PET-OMAD-S+D3(BJ) (machine-learned potential) run on triclinic TiHf₂S₆ (space group P-1, No. 2) finished: volume = 19.1 Å³/atom
PBE+D3(BJ) run on monoclinic LiNaO₄ (space group P2/m, No. 10) finished: density of states within about 0.2 eV of the Fermi level = 0.910 states/eV per atom
HSE run on TiPBr, two-dimensional (2D) nanosheet (remark: doubtful) finished: electron affinity = 3.85 eV
MEAM (force field) run on Mn3Fe (space group Pm-3m) finished: shear modulus (Hill average) = 43.81 GPa, Young's modulus (Hill average) = 119.4 GPa, energy of mixing from Fe and Mn in the Fm-3m structure = -15.19 meV/atom, Poisson's ratio (Hill average) = 0.363, longitudinal speed of sound in a polycrystal = 5.225 km/s, transverse speed of sound in a polycrystal = 2.424 km/s
DFT-LDA run on rhombohedral Al₂CS(11-20) surface (space group R3m, No. 160), thickness t = 13.8 Å (remark: doubtful: it includes the strain energy of another functional's geometry) finished: surface energy = 1.40 J/m2
GGA-PBEsol run on trigonal MoNbTi₂N₄ (space group P3m1, No. 156) finished: lattice constant a = 2.868 Å, lattice constant c = 11.10 Å
GGA-PBE run on trigonal Al₆Cu₂Ru (space group P-3m1, No. 164), Fe dopant on a Ru site (FeRu), 1 of 4 replaced finished: density of states within about 0.4 eV of the Fermi level = 0.424 states/eV per atom, spin polarisation near the Fermi level = -7.97 %, net spin moment of the cell = 1.302 μB, largest spin moment on one atom = 0.962 μB
GGA-PBEsol run on high-temperature clinoenstatite (magnesium metasilicate) (space group C2/c, No. 15), (001) facet, thickness t = 9.8 Å finished: ionization energy = 6.20 eV
LAK run on trigonal Ge₇Si₅ (space group P3m1, No. 156), As dopant on a Ge site (AsGe) (site 6 of 7), 3.57% As-doped (remark: doubtful: the moment doesn't fit the electron count, so bands are partly filled on this k-mesh) finished: calculated gap between filled and empty levels = 0.000 eV
MACE-MPA-0 (machine-learned potential) run on NaSbO2 (space group C2/c) finished: lowest optical phonon at the zone centre (negative if imaginary) = 21.39 cm⁻¹
PET-OMat-S (machine-learned potential) run on cubic Co₃FeTi₄ (space group Im-3m, No. 229) finished: bulk modulus = 158 GPa
PBEsol+D3(BJ) run on hcp copper(10-11) surface (space group P6₃/mmc, No. 194), thickness t = 7.9 Å (remark: doubtful: it includes the strain energy of another functional's geometry) finished: surface energy = 2.56 J/m2; vs measured: Cu (Fm-3m): mean surface energy = 1.75 J/m² (in ultra high vacuum or helium)
GGA-PBE run on tetragonal RuTiCa₂O₆ (space group P4/mmm, No. 123) finished: net moment = 0.02 μB/atom
PET-OMat-S (machine-learned potential) run on MnNi2Al (space group Fm-3m), (110) surface, 6.1 Å film finished: surface energy = 1.77 J/m2
GGA-PBEsol run on trigonal Ti₆C₅N (space group P-3m1, No. 164), Hf dopant on a Ti site (HfTi) (site 3 of 3), 16.7% Hf-doped finished: density of states within about 0.4 eV of the Fermi level = 0.212 states/eV per atom
r2SCAN+D3(BJ) run on 2H-tantalum disulphide, two-dimensional (2D) nanosheet, 3L finished: mean distance to the nearest neighbour = 2.466 Å, height between the outermost atoms = 15.22 Å, mean spacing of the layers = 6.058 Å
GGA-PBEsol run on orthorhombic BeAuSb (space group Cmc2₁, No. 36) finished: density of states within about 0.4 eV of the Fermi level = 0.162 states/eV per atom
HSEsol run on monoclinic SnSi₉ (space group Cm, No. 8) finished: calculated widest gap near the Fermi level = 0.372 eV, calculated gap between filled and empty levels = 0.372 eV
r²SCAN run on monoclinic Nb₄CN (space group P2₁/m, No. 11), Hf dopant on a Nb site (HfNb) (next to 3 C), 12.5% Hf-doped finished: density of states within about 0.4 eV of the Fermi level = 0.387 states/eV per atom
HSEsol run on rutile TiO2 (space group P42/mnm), (100) surface, 11.5 Å film finished: electron affinity = 5.20 eV; vs measured: TiO2 (rutile, P42/mnm): electron affinity = 4 eV (single crystal, derived from Au barrier height, assuming effective mass 9 m0, Au Schottky barrier)
MACE-MPA-0 (machine-learned potential) run on orthorhombic AlNi₂As(100) surface (space group Pmn2₁, No. 31), thickness t = 10.6 Å finished: surface energy = 1.34 J/m2
rSCAN run on tetragonal Li₄NH (lithium nitride hydride) (space group I4₁/a, No. 88), (001) facet, thickness t = 4.9 Å finished: ionization energy = 2.69 eV
PET-MAD-S 1.6 (machine-learned potential) run on α′-Ag3In (space group Pm-3m) finished: energy of formation = -0.03 eV/atom
DFT-LDA run on SnGeSSe (space group Pmc21), sheet, 2 layers (remark: doubtful) finished: ionization energy = 4.84 eV
HSEsol run on rucklidgeite (Bi₂PbTe₄) finished: calculated band gap = 0.90 eV; vs measured: band gap = 0.23 eV (an indirect gap, at 17 K, by angle-resolved photoemission, on a single crystal)
DFT-LDA run on trigonal In₂NP(11-20) surface (space group P3m1, No. 156), thickness t = 5.7 Å (remark: doubtful: it includes the strain energy of another functional's geometry) finished: surface energy = 0.76 J/m2
PW91 run on orthorhombic RuWO₄(100) surface (space group Cmmm, No. 65), thickness t = 10.2 Å finished: density of states within about 0.2 eV of the Fermi level = 0.681 states/eV per atom
GGA-PBE run on tetragonal Ru₂SrAs₂(100) surface (space group I4/mmm, No. 139), thickness t = 4.2 Å finished: work function = 4.09 eV
HSE06@PBE run on rhombohedral CdCl₂ (cadmium dichloride) (space group R-3m, No. 166), two-dimensional (2D) nanosheet, 2L finished: calculated smallest direct gap = 5.111 eV; vs measured: bulk CdCl2 (R-3m): band gap = 6.4 eV (single crystal, near-normal-incidence reflectance)
DFT-LDA run on K3TaO8 (space group I-42m), Rb substituting for K (8-fold site), 1 in 6 (remark: doubtful: it includes the strain energy of another functional's geometry) finished: substitution energy = 0.09 eV
PBE+D3(BJ) run on monoclinic TiZrTe₄ (space group C2/m, No. 12) finished: volume = 26.8 Å³/atom
r²SCAN run on Sr2GaTaO6 (space group I4/m), (100) surface, 8.3 Å film finished: ionization energy = 6.05 eV